Q: What does PET-OMAD-S (machine-learned potential) give for the Hf-Ti-Mo-Pd compound HfTiMoPd (#99)?
A: The stiffness matrix element C44 is 48.60 GPa, the Poisson's ratio (Hill) is 0.355, the longitudinal wave velocity of the polycrystalline aggregate is 4.523 km/s, the transverse elastic wave velocity in the polycrystal is 2.146 km/s and the Debye temperature derived from elastic moduli is 282.2 K.

Q: What does SevenNet-0 (machine-learned potential) give for the titanium niobium gallium carbide TiNbGaC (#186)?
A: The stiffness matrix element C44 is 60.87 GPa and the Poisson's ratio (Hill) is 0.321.

Q: What does PET-OMat-S (machine-learned potential) give for the barium yttrium bismuth sulfide Ba2Y2Bi2S (#139)?
A: The stiffness matrix element C44 is 8.35 GPa, the Poisson's ratio (Hill) is 0.311, the longitudinal wave velocity of the polycrystalline aggregate is 3.103 km/s, the transverse elastic wave velocity in the polycrystal is 1.625 km/s and the Debye temperature derived from elastic moduli is 164.6 K.

Q: What does DFT-PBEsol give for the Ti-Ru-Ag-Al compound TiRuAgAl (#119)?
A: The stiffness matrix element C44 is 68.73 GPa.

Task: estimate the DFT-PBEsol result for the Sc-Zr-Zn compound ScZrZn2 (#225).
Answer: stiffness matrix element C44 76.13 GPa, Poisson's ratio (Hill) 0.300, longitudinal wave velocity of the polycrystalline aggregate 5.092 km/s, transverse elastic wave velocity in the polycrystal 2.720 km/s and Debye temperature derived from elastic moduli 346.1 K

Task: estimate the PET-MAD-S 1.6 (machine-learned potential) result for Sc2TiZn3 (P4/mmm).
Answer: stiffness matrix element C44 57.19 GPa, Poisson's ratio (Hill) 0.304, longitudinal wave velocity of the polycrystalline aggregate 4.944 km/s, transverse elastic wave velocity in the polycrystal 2.625 km/s and Debye temperature derived from elastic moduli 336.6 K

Q: What does MACE-MPA-0 (machine-learned potential) give for the cadmium mercury zinc selenide CdHgZn6Se8 (#111)?
A: The stiffness matrix element C44 is 30.40 GPa and the Poisson's ratio (Hill) is 0.323.

Task: estimate the SevenNet-l3i5 (machine-learned potential) result for the W-Rh-Ni compound WRhNi6 (#139).
Answer: stiffness matrix element C44 130.2 GPa, Poisson's ratio (Hill) 0.354, longitudinal wave velocity of the polycrystalline aggregate 5.543 km/s, transverse elastic wave velocity in the polycrystal 2.632 km/s and Debye temperature derived from elastic moduli 385.8 K

Task: estimate the DFT (r2SCAN) result for the Ru-Ir-Co compound Ru2IrCo2 (#160) (remark: doubtful).
Answer: stiffness matrix element C44 113.7 GPa and Poisson's ratio (Hill) 0.244

Q: What does PET-OMAD-S (machine-learned potential) give for the lanthanum copper gallium germanide LaCu2GaGe (#129)?
A: The stiffness matrix element C44 is 49.82 GPa and the Poisson's ratio (Hill) is 0.309.

Task: estimate the PET-MAD-S 1.6 (machine-learned potential) result for GaRbPH (#156).
Answer: stiffness matrix element C44 28.33 GPa, Poisson's ratio (Hill) 0.234, longitudinal wave velocity of the polycrystalline aggregate 4.566 km/s, transverse elastic wave velocity in the polycrystal 2.692 km/s and Debye temperature derived from elastic moduli 321.2 K

Q: What does PET-OMAD-S (machine-learned potential) give for MgCdHg3S5 (R3m)?
A: The stiffness matrix element C44 is 13.46 GPa, the Poisson's ratio (Hill) is 0.380, the longitudinal wave velocity of the polycrystalline aggregate is 3.597 km/s, the transverse elastic wave velocity in the polycrystal is 1.583 km/s and the Debye temperature derived from elastic moduli is 182.9 K.

Q: What does DFT (r2SCAN) give for beta-cristobalite SiO2 (#122)?
A: The stiffness matrix element C44 is 24.88 GPa, the longitudinal wave velocity of the polycrystalline aggregate is 5.538 km/s, the transverse elastic wave velocity in the polycrystal is 3.848 km/s and the Debye temperature derived from elastic moduli is 504.6 K.
Experiment gives SiO2 (P3121) a longitudinal speed of sound of 6.048 km/s (295 K, Voigt-Reuss-Hill average of measured elastic constants). Experiment gives SiO2 (amorphous) a transverse speed of sound of 3.78 km/s (290 K). Experiment gives SiO2 (α, P3121) a Debye temperature of 572 K (calorimetric, from low-temperature specific heat).

Task: estimate the PET-MAD-S 1.6 (machine-learned potential) result for the Mg-In compound Mg4In3 (#176).
Answer: stiffness matrix element C44 6.24 GPa and Poisson's ratio (Hill) 0.391

Task: estimate the PET-OMAD-S (machine-learned potential) result for the Ba-Sr-Pd compound BaSr3Pd (#107).
Answer: stiffness matrix element C44 7.71 GPa, Poisson's ratio (Hill) 0.218, longitudinal wave velocity of the polycrystalline aggregate 2.702 km/s, transverse elastic wave velocity in the polycrystal 1.622 km/s and Debye temperature derived from elastic moduli 150.1 K

Q: What does DFT-PBEsol give for In2CdGeN4 (#121)?
A: The stiffness matrix element C44 is 91.06 GPa, the Poisson's ratio (Hill) is 0.317, the longitudinal wave velocity of the polycrystalline aggregate is 5.765 km/s, the transverse elastic wave velocity in the polycrystal is 2.985 km/s and the Debye temperature derived from elastic moduli is 410.3 K.

Q: What does MACE-MPA-0 (machine-learned potential) give for the calcium lanthanum zirconium oxide CaLa2ZrO6 (#148)?
A: The stiffness matrix element C44 is 44.28 GPa, the Poisson's ratio (Hill) is 0.246, the longitudinal wave velocity of the polycrystalline aggregate is 5.346 km/s, the transverse elastic wave velocity in the polycrystal is 3.103 km/s and the Debye temperature derived from elastic moduli is 411.7 K.

Task: estimate the DFT (r2SCAN) result for the Mn-Fe-Pt-Ni compound MnFe7Pt3Ni3 (#99) (remark: doubtful: the cell is unstable against strain in DFT).
Answer: stiffness matrix element C44 108.7 GPa and Poisson's ratio (Hill) 0.311

Q: What does MACE-MPA-0 (machine-learned potential) give for the lanthanum zinc silicide LaZnSi (#119)?
A: The stiffness matrix element C44 is 54.61 GPa, the Poisson's ratio (Hill) is 0.206, the longitudinal wave velocity of the polycrystalline aggregate is 4.893 km/s, the transverse elastic wave velocity in the polycrystal is 2.976 km/s and the Debye temperature derived from elastic moduli is 347.1 K.

Q: What does PET-OMat-S (machine-learned potential) give for AlB6N4P3 (R3m)?
A: The stiffness matrix element C44 is 110.7 GPa and the Poisson's ratio (Hill) is 0.249.

Task: estimate the PET-OMat-S (machine-learned potential) result for the La-Zn-Al compound La5Zn4Al (#123).
Answer: stiffness matrix element C44 33.82 GPa, Poisson's ratio (Hill) 0.297, longitudinal wave velocity of the polycrystalline aggregate 3.454 km/s, transverse elastic wave velocity in the polycrystal 1.855 km/s and Debye temperature derived from elastic moduli 206.2 K

Task: estimate the PET-MAD-S 1.6 (machine-learned potential) result for Sc3As2S (#164).
Answer: stiffness matrix element C44 69.44 GPa, Poisson's ratio (Hill) 0.220, longitudinal wave velocity of the polycrystalline aggregate 6.041 km/s, transverse elastic wave velocity in the polycrystal 3.618 km/s and Debye temperature derived from elastic moduli 442.1 K

Task: estimate the EAM (force field) result for the Co-Cu compound Co3Cu (#187).
Answer: stiffness matrix element C44 56.77 GPa and Poisson's ratio (Hill) 0.327

Task: estimate the MACE-MPA-0 (machine-learned potential) result for the Ta-Ir compound Ta4Ir5 (#139).
Answer: stiffness matrix element C44 126.7 GPa, Poisson's ratio (Hill) 0.341, longitudinal wave velocity of the polycrystalline aggregate 4.389 km/s, transverse elastic wave velocity in the polycrystal 2.155 km/s and Debye temperature derived from elastic moduli 287.4 K

Task: estimate the PET-OMat-S (machine-learned potential) result for the Pd-Pt-Cd compound Pd3PtCd2 (#123).
Answer: stiffness matrix element C44 70.81 GPa, Poisson's ratio (Hill) 0.351, longitudinal wave velocity of the polycrystalline aggregate 3.980 km/s, transverse elastic wave velocity in the polycrystal 1.908 km/s and Debye temperature derived from elastic moduli 249.6 K

Task: estimate the PET-MAD-S 1.6 (machine-learned potential) result for the Ag-Sn compound AgSn4 (#125).
Answer: stiffness matrix element C44 11.38 GPa, Poisson's ratio (Hill) 0.404, longitudinal wave velocity of the polycrystalline aggregate 2.906 km/s, transverse elastic wave velocity in the polycrystal 1.168 km/s and Debye temperature derived from elastic moduli 133.4 K

Q: What does PET-OMat-S (machine-learned potential) give for the Zr-Pd-In compound ZrPd5In4 (#123)?
A: The stiffness matrix element C44 is 34.34 GPa and the Poisson's ratio (Hill) is 0.382.

Task: estimate the r²SCAN+D3(BJ) result for the barium thallium oxide BaTl2O2 (#166).
Answer: stiffness matrix element C44 18.17 GPa and Poisson's ratio (Hill) 0.322

Q: What does DFT-PBEsol give for RbNiInCl6 (P312)?
A: The stiffness matrix element C44 is 7.15 GPa, the largest local magnetic moment (spin contribution) is 1.459 Bohr magnetons, the Poisson's ratio (Hill) is 0.305, the longitudinal wave velocity of the polycrystalline aggregate is 3.222 km/s, the transverse elastic wave velocity in the polycrystal is 1.705 km/s and the Debye temperature derived from elastic moduli is 186.0 K.

Task: estimate the PET-OMat-S (machine-learned potential) result for Cd6MgSeTe6 (#160).
Answer: stiffness matrix element C44 11.72 GPa and Poisson's ratio (Hill) 0.333

Q: What does DFT (r2SCAN) give for the Cr-Co-Ni compound CrCoNi2 (#123) (remark: doubtful)?
A: The stiffness matrix element C44 is 150.5 GPa, the Poisson's ratio (Hill) is 0.279, the longitudinal wave velocity of the polycrystalline aggregate is 6.240 km/s, the transverse elastic wave velocity in the polycrystal is 3.455 km/s and the Debye temperature derived from elastic moduli is 516.7 K.

Q: What does PET-OMAD-S (machine-learned potential) give for the Zr-Ru-Rh compound Zr4RuRh (#123)?
A: The stiffness matrix element C44 is 59.70 GPa, the Poisson's ratio (Hill) is 0.310, the longitudinal wave velocity of the polycrystalline aggregate is 4.946 km/s, the transverse elastic wave velocity in the polycrystal is 2.597 km/s and the Debye temperature derived from elastic moduli is 327.0 K.